Rh₂Mn₂Ba₂As₃P (C2), pressurized to 1.5 GPa | optPBE-vdW | computed electronic band gap 0.00 eV
ZnGaInO₄ (R3m), +3% equibiaxial strain in (11-20) | DFT-r2SCAN | computed direct gap Eg,dir 1.446 eV [experiment: unstrained ZnGaInO4 (R-3m): band gap 3.5 eV (single crystal)]
Gd₄Rb₃CsTe₈ (R-3m) | DFT-r2SCAN | heat of formation -1.64 eV per atom
In₃AsSb₂ (Cm), +0.8% [010] uniaxial strain | DFT-HSE06 | electronic density of states near the Fermi level (within about 0.2 eV) 0.338 states/eV per atom
GeSi₅ (P3m1), +1.2% [11-20] uniaxial strain | DFT-PBEsol | mean atomic volume 20.6 Å³ per atom
PbZnTe2 (R3m), +2% biaxial strain in the (0001) plane, other dimensions held | rVV10 (remark: without LO-TO splitting) | ω_max(Γ) 179 cm-1
ordered Pd₂Al₁.₅Ga₁.₅ (Pc) | DFT-PBEsol | mean atomic volume 15.9 Å³ per atom
Co₂FeMn₃ (P4/mmm) | DFT-r2SCAN | computed electronic band gap 0.00 eV
Ga₃InN₃Sb (P3m1) | DFT (LDA) | heat of formation -0.36 eV per atom
C20H17N3O3 (P1), at 1.5 GPa | DD-PBE0 | computed electronic band gap 5.21 eV
Al₄CuAg₂ (R3m) | DFT-HSE06 | computed electronic band gap 0.00 eV
Ga2SeTe2 (Imm2), +1.5% uniaxial strain along [100] | M06 | computed direct gap Eg,dir 2.491 eV [experiment: unstrained Ga2SeTe2 (defect zincblende with ordered vacancy planes, F-43m): band gap 1.22 eV (optical transmission and reflectance)]
AgC₄N₃ (Ima2), +0.8% equibiaxial strain in (010) | rev-vdW-DF2 (remark: doubtful) | electron effective mass 4.20 m_0
CoPt₂Fe (Pmmm) | WC | electronic density of states near the Fermi level (within about 0.2 eV) 1.012 states/eV per atom | Fermi velocity averaged over the Fermi surface 3.103 10⁵ m/s | DOS spin polarization near EF -58.99 % | max. atomic spin moment ms 2.946 μ_B
IrMo₂O₆ (P-3m1), pressurized to 10 GPa | DFT-HSE06 (remark: not the ground state) | net magnetic moment μ 0.43 μB/atom
SnCo₂Zr₂ (P4/mbm), +3% [001] uniaxial strain | DFT-r2SCAN | mean atomic volume 16.9 Å³ per atom
Ni₅Mn (P-62m), -0.75% equibiaxial strain in (0001) | MACE-MPA-0 (machine-learned potential) | strain-induced change in total energy 1.440 meV per atom | avg. in-plane stress (+ = tension) -2.811 GPa
CrZr₄N₅ (R-3m), +3.6% [0001] uniaxial strain | DFT-PBEsol | mean atomic volume 11.3 Å³ per atom
Ga₂In₂N₃As (Pm) | DFT-PBEsol | heat of formation 0.03 eV per atom
BaMgPF (P4/nmm) | DFT (LDA) | G_VRH 36.01 GPa | Young's modulus (Voigt–Reuss–Hill average) 90.13 GPa | C11 126.4 GPa | C12 25.62 GPa | C13 42.76 GPa
InPdPt₂Mg₄ (R-3m), lattice fixed to that of Mg₄Pt₂PdAg | DFT-PBEsol | electronic density of states near the Fermi level (within about 0.2 eV) 0.266 states/eV per atom | G_VRH 40.54 GPa | Young's modulus (Voigt–Reuss–Hill average) 109.6 GPa | C11 206.1 GPa | C12 94.16 GPa | C13 68.76 GPa
ordered Zn₀.₅Hg₀.₅S (P2₁/m) | DFT (LDA) | electron effective mass 0.16 m_0
CoRu₆ (R-3m), pressurized to 1.5 GPa | MS-B86bl | net magnetic moment μ 0.31 μB/atom
YbNiIn5 (P4/mmm) | MACE-MPA-0 (machine-learned potential) | bulk modulus B0 53 GPa
CsCrTe2 (R3m), -0.5% biaxial strain in the (0001) plane | DFT-PBEsol | avg. in-plane stress (+ = tension) -0.362 GPa
ordered Mg₀.₂₅Zn₀.₇₅O (Pmc2₁), shear strain of +4.5% between the [010] and [001] directions | DFT-HSE06 | computed electronic band gap 3.01 eV [experiment: Mg0.25Zn0.75O (alloy, P63mc): band gap 3.83 eV (film, optical absorption)]
Ni₂PtIrSi₅ (Imm2) | SevenNet-l3i5 (machine-learned potential) | heat of formation -0.43 eV per atom
Hg₅Pb₂SeTe₆ (R3m) | MACE-MPA-0 (machine-learned potential) | heat of formation -0.15 eV per atom
La5AgS8 (I-4), -0.8% biaxial strain in the (100) plane | DFT-HSE06 (remark: doubtful) | mh* (harmonic average over directions) 1.178 m_0
WTa₂Hf₃N₆ (P3m1) | WC | electronic density of states near the Fermi level (within about 0.4 eV) 0.325 states/eV per atom
BiSnHg (I4mm) | mBEEF (remark: doubtful: it relaxed to a cell whose proportions differ from the given one's by over 8%) | mean atomic volume 27.5 Å³ per atom
SnHgSeTe (P6₃mc) | N12-SX | computed electronic band gap 0.64 eV